{"compound": "Fe(OH)₃·H₂O", "space_group": "Pc", "system": "double counting: following, kelvin: 600", "method": "PBEsol+DMFT at 600 K, paramagnetic", "paramagnet's gap by DMFT [eV]": 4.5, "paramagnet's largest lasting local moment along one axis by DMFT [μB]": 4.7, "largest instantaneous local moment along one axis by DMFT [μB]": 4.76}
{"compound": "TbAs", "space_group": "Fm-3m", "method": "r2SCAN+rVV10", "volume [Å³ per atom]": 24.6, "lab value": "volume = 24.69 Å³/atom (diffraction)"}
{"compound": "MoN", "space_group": "P-6m2", "method": "r2SCAN", "formation energy [eV per atom]": -0.49, "lab value": "MoN (phase not stated): formation enthalpy = -70 kJ/mol"}
{"compound": "ZnNa₂SiSe₄", "space_group": "I-4", "method": "r2SCAN+rVV10", "formation energy [eV per atom]": -0.94}
{"compound": "VTlK₂S₄", "space_group": "I-42m", "method": "HSE06", "calculated least direct gap [eV]": 2.66}
{"compound": "TlSbF₆", "space_group": "R-3", "method": "r2SCAN", "net magnetic moment [μB per atom]": 0.00}
{"compound": "HfRb₂F₆", "space_group": "P-3m1", "method": "r2SCAN", "volume [Å³ per atom]": 17.1, "lab value": "volume = 17.43 Å³/atom (diffraction)"}
{"compound": "Sn₄Co₃Ta₄", "space_group": "P-43m", "system": "spin-restricted", "method": "r2SCAN", "density [g/cm³]": 11.31, "cohesive energy [eV/atom]": 5.37, "states at Fermi level [per eV per atom]": 0.24}
{"compound": "TiK₂As₂", "space_group": "Ibam", "method": "PBE", "calculated least direct gap [eV]": 0.36}
{"compound": "Os₂Rb₂O₉", "space_group": "R-3m", "method": "r2SCAN", "volume [Å³ per atom]": 20.6}
{"compound": "CsCu2I3", "space_group": "Cmcm", "method": "r2SCAN+rVV10", "volume [Å³ per atom]": 34.2, "lab value": "volume = 35.30 Å³/atom (diffraction)"}
{"compound": "Mn3InO4", "space_group": "P-43m", "method": "r2SCAN", "net magnetic moment [μB per atom]": 0.00}
{"compound": "V₂MgCl₆", "space_group": "R3", "method": "r2SCAN+U", "formation energy [eV per atom]": -1.74}
{"compound": "Cr₂InO₄", "space_group": "Fd-3m", "method": "r2SCAN", "formation energy [eV per atom]": -2.04}
{"compound": "Ba2Fe2O5", "space_group": "I4/mmm", "method": "r2SCAN+rVV10", "largest atomic moment [μB]": 3.49, "magnetisation [T]": 0.00, "lead of parallel spins over the best other order [meV per magnetic atom]": -301, "lab value": "BaFeO2.5 (monoclinic vacancy-ordered perovskite, P21/c): ordered moment = 3.8 μB (for Fe, 300 K, neutron powder diffraction)"}
{"compound": "AlVB", "space_group": "Cmcm", "method": "PBE", "volume [Å³ per atom]": 11.0}
{"compound": "cubic SnMg₂", "method": "r2SCAN", "density [g/cm³]": 3.60, "energy above competing phases [meV/atom]": -65, "cohesive energy [eV/atom]": 2.49, "lab value": "density = 3.53 g/cm³ (antifluorite)"}
{"compound": "Os₃CeB₂", "space_group": "P6/mmm", "method": "PBE", "volume [Å³ per atom]": 13.6}
{"compound": "PdPt₂Si", "space_group": "Imma", "method": "r2SCAN", "net magnetic moment [μB per atom]": 0.00}
{"compound": "CrMnRbF₆", "space_group": "P4₂/mmc", "method": "PBE", "formation energy [eV per atom]": -2.60}
{"compound": "Pd₂K₃RbC₄", "space_group": "P3m1", "method": "r2SCAN+rVV10", "formation energy [eV per atom]": -0.03}
{"compound": "Na₅KO₃", "space_group": "Imm2", "method": "HSE06", "volume [Å³ per atom]": 15.4}
{"compound": "ZnGeN₂", "space_group": "P-42c", "method": "r2SCAN", "mass that the first step takes up as O2 [%]": 28.9}
{"compound": "Li2In2GeSe6", "space_group": "Cc", "method": "r2SCAN", "electronic permittivity by r2SCAN": 5.87}